Computed values

## tetragonal Zn2AlPN4 in I-4, temperature: 300
Boltzmann equation in r2SCAN results
mean κ_lat at T = 300 K obtained by solving the phonon Boltzmann equation with r2SCAN force constants: 41.34 W m⁻¹ K⁻¹
minimum over directions of the r2SCAN lattice thermal conductivity (LTC) at 300 K: 39.0 W m⁻¹ K⁻¹
ratio of κL in the most conductive direction to that in the least conductive at 300 K (Boltzmann transport, r²SCAN): 1.18
r2SCAN BTE mode-averaged phonon linewidth normalized by frequency at 300 K: 0.63 %
coherence fraction κC/(κP + κC) at 300 K from r2SCAN BTE calculations: 0.34 %

## α-lithium aluminate, temperature: 300, grain: 20
Boltzmann equation in r2SCAN+rVV10 results
mean κ_lat at T = 300 K obtained by solving the phonon Boltzmann equation with r2SCAN force constants: 25.88 W m⁻¹ K⁻¹
lowest directional κL at 300 K (r2SCAN, phonon BTE): 11.46 W m⁻¹ K⁻¹
ratio of κL in the most conductive direction to that in the least conductive at 300 K (Boltzmann transport, r²SCAN): 2.89
r2SCAN BTE mode-averaged phonon linewidth normalized by frequency at 300 K: 1.27 %
coherence fraction κC/(κP + κC) at 300 K from r2SCAN BTE calculations: 1.46 %
orientationally averaged lattice contribution to the thermal conductivity for a crystallite size of 20 nm at 300 K (vdW-corrected r2SCAN): 13.3 W m⁻¹ K⁻¹
lab value: LiAlO2 (P41212): thermal conductivity 13.5 W/(m K) (300 K, experimental value quoted from Ortiz et al.)

## orthorhombic ReRhSi3 in Pbcn, temperature: 300
Boltzmann equation in r2SCAN results
mean κ_lat at T = 300 K obtained by solving the phonon Boltzmann equation with r2SCAN force constants: 6.20 W m⁻¹ K⁻¹
lowest directional κL at 300 K (r2SCAN, phonon BTE): 5.54 W m⁻¹ K⁻¹
ratio of κL in the most conductive direction to that in the least conductive at 300 K (Boltzmann transport, r²SCAN): 1.27
r2SCAN BTE mode-averaged phonon linewidth normalized by frequency at 300 K: 1.40 %
coherence fraction κC/(κP + κC) at 300 K from r2SCAN BTE calculations: 7.00 %

## PKU-5 (Al4B6O15), temperature: 300
Boltzmann equation in r2SCAN results
mean κ_lat at T = 300 K obtained by solving the phonon Boltzmann equation with r2SCAN force constants: 14.95 W m⁻¹ K⁻¹
lowest directional κL at 300 K (r2SCAN, phonon BTE): 10.85 W m⁻¹ K⁻¹
ratio of κL in the most conductive direction to that in the least conductive at 300 K (Boltzmann transport, r²SCAN): 2.13
r2SCAN BTE mode-averaged phonon linewidth normalized by frequency at 300 K: 0.80 %
coherence fraction κC/(κP + κC) at 300 K from r2SCAN BTE calculations: 2.94 %